Calculated properties

monoclinic Bi3 Sb1 Te6 (space group Pm), freestanding sheet, 3 ML; r2SCAN+rVV10 (remark: doubtful); ionization energy 5.19 eV
trigonal Ga3 N2 P1 (space group P3m1), point defect Ge_Ga (site 3 of 6), on 1 of 18 sublattice sites; DFT-LDA (remark: doubtful: it includes the strain energy of another functional's geometry); substitution energy 0.92 eV
rhombohedral C1 Si6 Sn1 (space group R3m), (11-20) slab, 7.5 Å thick; DFT (PBEsol); work function 4.55 eV
tetragonal Ce1 P2 Rh2 (space group P4/nmm), (100) slab, 8.2 Å thick; WC; density of states within about 0.2 eV of the Fermi level 1.138 states/eV per atom
hexagonal C1 F1 O3 Rb1 Sr1 (space group P-6m2), (11-20) slab, 7.9 Å thick; r2SCAN+D3(BJ); surface energy 0.61 J/m2
trigonal Ge1 Si5 (space group P3m1), (11-20) slab, H-terminated 5.9 Å slab; HSE06@PBE; calculated smallest direct gap 2.167 eV
face-centered cubic ruthenium metal, (001) slab, 7.5 Å thick; DFT-LDA; mean distance to the nearest neighbour 2.538 Å; distance between the film's outermost nuclei 5.412 Å; shortest distance between two atoms 2.538 Å
hexagonal aluminum monosulfide (space group P63mc), point defect I_S (site 1 of 4), on 1 of 24 sublattice sites; r2SCAN+D3(BJ); lattice constant a 3.566 Å; lattice constant c 32.00 Å; mean distance from the doped site to its 3 nearest neighbours 2.765 Å; change in volume per atom 1.365 %
zinc-blende beryllium sulphide (space group F-43m); HSE06 hybrid DFT; calculated widest gap near the Fermi level 4.162 eV; calculated gap between filled and empty levels 4.162 eV; vs expt.: band gap 5.5 eV
trigonal Cd1 O6 Zn5 (space group P3m1); DFT-LDA; volume 11.9 Å³/atom
tetragonal C1 Ge4 Si5 (space group I-4m2); RPBE; density of states within about 0.4 eV of the Fermi level 0.096 states/eV per atom
tetragonal As2 Ru2 Sr1 (space group I4/mmm), (100) slab, 4.2 Å thick; r2SCAN+SOC; calculated band gap 0.00 eV; vs expt.: bulk As2 Ru2 Sr1 (I4/mmm): band gap 0 eV (a metal, no gap)